First-principles data

| Compound | Space group | System | Theory | Remark | Result | lab value |
|---|---|---|---|---|---|---|
| elpasolite YLiCs2Cl6 | - | - | HSE06 | - | calculated energy band gap 6.33 eV | band gap 7.5 eV (estimate from optical spectroscopy) |
| hexagonal Laves phase Co2Mg | - | - | r2SCAN | - | shear modulus G 55 GPa; Young's modulus 143 GPa | - |
| TiLa2N3 | #63 | (201) slab | r2SCAN | perhaps lowered by a distortion | specific surface energy 0.91 J m⁻² | - |
| orthorhombic SiSe2 | - | (100) slab | r2SCAN+rVV10 | - | specific surface energy 0.14 J m⁻² | - |
| TmPt2B | P6222 | - | r2SCAN | - | volume per atom 15.9 Å³ per atom | - |
| CuCo2Fe8 | #12 | (102) slab | r2SCAN | - | specific surface energy 2.55 J m⁻² | - |
| Cu3PSe3S | #8 | - | HSE06 | - | formation enthalpy -0.29 eV atom⁻¹ | - |
| Ag2SiSe3 | #14 | - | r2SCAN | - | formation enthalpy -0.34 eV atom⁻¹ | - |
| LiTeO2Br | P21/m | - | r2SCAN | - | magnetic moment 0.00 μB per atom | - |
| CdAg2GeTe4 | #82 | light: sun, lifetime: 1, gap: HSE06, bands: hse06 | AMSET (on HSE06's bands) | - | electron mobility in the cell 1980.0 cm²/Vs; hole mobility μp in the solar cell 130.3 cm²/Vs | - |
| RbK2Au3Sb2 | R-3m | (0001) surface | r2SCAN+rVV10 | - | specific surface energy 0.33 J m⁻² | - |
| TiZr2N | #71 | - | r2SCAN | - | shear modulus G 78 GPa; Young's modulus 199 GPa | - |
| PtK2Te2 | #71 | - | r2SCAN | - | calculated density 5.38 g/cm3; energy above the lowest-energy combination of other phases -45 meV atom⁻¹; E_coh per atom 3.35 eV atom⁻¹ | - |
| CsSbO3 | R-3 | - | r2SCAN+rVV10 | - | volume per atom 18.5 Å³ per atom | - |
| In6Ba | #125 | (112) slab | r2SCAN | - | specific surface energy 0.55 J m⁻² | - |
| zinc-blende GaAs | F-43m | - | r2SCAN | - | calculated density 5.28 g/cm3; energy above the lowest-energy combination of other phases -454 meV atom⁻¹; E_coh per atom 3.31 eV atom⁻¹ | density 5.31 g/cm³ (cubic, 298 K), cohesive energy 3.26 eV per atom |
| Co4MnTh | #187 | - | r2SCAN | - | magnetic moment 1.50 μB per atom | - |
| Ti2V4O9 | P-3c1 | - | r2SCAN+U | - | calculated density 4.77 g/cm3; energy above the lowest-energy combination of other phases -10 meV atom⁻¹ | - |
| NaInTe2 | Ibam | - | HSE06 | - | calculated energy band gap 1.57 eV | - |
| Cr2CdSeS3 | #44 | double counting: following, kelvin: 600 | r2SCAN+DMFT at 600 K | - | DMFT magnetic-ion character of the band-edge states (lesser of the two edge values, 0 if there is no gap or a broad band defines it) 56 % | - |
| NaCuS2 | Cccm | - | r2SCAN | - | magnetic moment 0.00 μB per atom | - |
| ZnLiP | #216 | - | r2SCAN | - | relative total energy ΔE of the ZrBeSi-type polymorph 113 meV atom⁻¹ | - |
| cubic spinel In2ZnO4 | - | - | DD-r2SCANH with spin-orbit coupling | - | difference between the lowest direct and fundamental band gaps (E_dir − Eg) in DD-r2SCANH 0.02 eV | - |
| TaTlS3 | #62 | - | HSE06+D3 | - | calculated energy band gap 0.72 eV | optical gap 0.78 eV (at an unstated temperature) |
| V2SiO4 | #227 | - | spin-polarised G₀W₀@HSE06 | - | HSE06+G0W0 offset of the lowest empty d level above the conduction band minimum 0.00 eV | - |
| Ta2Ni4O9 | #165 | - | r2SCAN | - | formation enthalpy -2.06 eV atom⁻¹ | - |
| orthorhombic AlYO3 | - | - | HSE06 | - | formation enthalpy -3.47 eV atom⁻¹ | formation enthalpy -1813.4 kJ/mol, or -3.7589 eV/atom (perovskite, 298 K) |
| Cr2MgSe4 | #227 | - | HSE06 | - | calculated energy band gap 1.56 eV | - |
| Sr3P6O6N8 | #147 | - | diffusion Monte Carlo on cohesion (with LDA's fixed nodes, against r2SCAN) | - | DMC correction to E_coh -0.02 eV atom⁻¹ | - |
| ordered CdTe0.2Se0.8 | #82 | (312) slab | r2SCAN | - | specific surface energy 0.34 J m⁻² | - |
| chalcopyrite CdSiAs2 | I-42d | - | r2SCAN+rVV10, at 300 K with vibrations | - | phonon-corrected volume V at room temperature from the r2SCAN meta-GGA 23.82 Å³ per atom | - |
| Ta2Ba3O8 | #166 | - | HSE06 | - | calculated energy band gap 6.05 eV | - |